Simulation summary

According to AM05, RuRh2Pt (space group I4/mmm) has a volume per atom of 13.7 Å3/atom.
According to PET-OMAD-S (machine-learned potential), InPtPd₂ (space group P4/mmm) (remark: without LO-TO splitting) has an ω_max(Γ) of 197 1/cm.
According to rSCAN, HfLuB4 (space group Pmmm) (on the lattice of HfZrB4) has an electronic density of states near the Fermi level (within about 0.2 eV) of 0.175 states/eV per atom.
At the DFT-r2SCAN level, CdPbF₆ (space group R3̄) shows an ε_s of 7.0.
At the r²SCAN+SOC level, ZrV₃P₂ (space group I4mm) shows an electronic density of states near the Fermi level (within about 0.2 eV) of 0.745 states/eV per atom.
At the EAM (force field) level, Ta4AlW5 (space group P4/mmm) (-1% biaxial strain in the (001) plane) shows an E_strain of 3.289 meV atom⁻¹ and a mean in-plane normal stress in the tension-positive convention of -3.102 GPa.
At the evGW0@r²SCAN level, InGa₃NP₂As (space group Pmm2) (+3% biaxial strain in the (001) plane) shows a calculated band gap of 0.75 eV.
According to MS2, L12 Cu₃Ag has an electronic density of states near the Fermi level (within about 0.2 eV) of 0.303 states/eV per atom.
According to PET-MAD-S 1.6 (machine-learned potential), Sc₃In₄Si₂ (space group P6̄2m) has a B_0 of 74 GPa.
According to Tersoff (force field), zinc-blende SiGe (space group F-43m) (+1.2% shear strain between [001] and [110]) (remark: without LO-TO splitting) has an ω_max(Γ) of 450 1/cm. Experiment gives Si0.5Ge0.5 (diamond-type random alloy, Fd-3m) a highest zone-centre phonon of 490 cm⁻¹ (film, 300 K, Raman scattering).
According to DFT-PBEsol, Mo₂Ag₂Cu (space group I4mm) (remark: without LO-TO splitting) has an ω_max(Γ) of 228 1/cm.
According to OFR2, Sr₂Pt₂In (space group Immm) has an electronic density of states near the Fermi level (within about 0.2 eV) of 0.549 states/eV per atom.
According to MACE-MPA-0 (machine-learned potential), Y2Au2Sn (space group Immm) (on the lattice of Y2Pt2Sn) (remark: without LO-TO splitting) has an ω_max(Γ) of 188 1/cm.
According to DFT-r2SCAN, K3H2Cl (space group P-3m1) has a calculated band gap of 4.19 eV.
At the DFT-HSE06 level, Ga₄PN₂Sb (space group P4̄m2) shows a frequency of the lowest Γ-point optical mode (negative values denote imaginary frequencies) of 53.52 1/cm.
According to DFT-r2SCAN, ordered Ca₂NCl₀.₅I₀.₅ (space group R3̄m) (-2.4% biaxial strain in the (11-20) plane) has a volume per atom of 20.1 Å3/atom.
At the DFT (LDA) level, ordered SrZn₀.₇₅Hg₀.₂₅As (space group P1) (remark: doubtful) shows a calculated smallest valence-to-conduction band gap at the same k-point of 0.798 eV.
At the PET-OMAD-S (machine-learned potential) level, TaNb₂Al (space group P4/mmm) shows a heat of formation of -0.13 eV/atom.
At the DFT-r2SCAN level, NiInGe (space group F-43m) shows a volume per atom of 17.4 Å3/atom.
According to MACE-MPA-0 (machine-learned potential), BaAu2SnTe2Se2 (space group C2) has a B_0 of 18 GPa.
According to DFT-PBEsol, ordered In₀.₅Ga₀.₅P₀.₅Sb₀.₅ (space group P3m1) has a heat of formation of -0.16 eV/atom.
At the r²SCAN+D4 level, Ba6In4AsP7 (space group P1) shows a heat of formation of -1.03 eV/atom.
According to PET-MAD-S 1.6 (machine-learned potential), ZrWSn₂Se₃S₅ (space group P1) (remark: doubtful: the cell and its end members may not have kept one structure) has a mixing energy relative to ZrWSn₂S₈ and ZrWSn₂Se₈ in the C2/m structure of -7.450 meV atom⁻¹.
At the DFT-HSE06 level, Ti₄ZnInC₂ (space group P6̄m2) shows an elastic stiffness constant C33 of 252.8 GPa, an elastic stiffness constant C44 of 62.68 GPa, a Poisson's ratio (Voigt–Reuss–Hill average) of 0.231, a longitudinal acoustic velocity (polycrystalline average) of 6.706 km s⁻¹, an isotropic aggregate V_S of 3.968 km s⁻¹ and a Debye temperature from elastic constants of 539.3 K.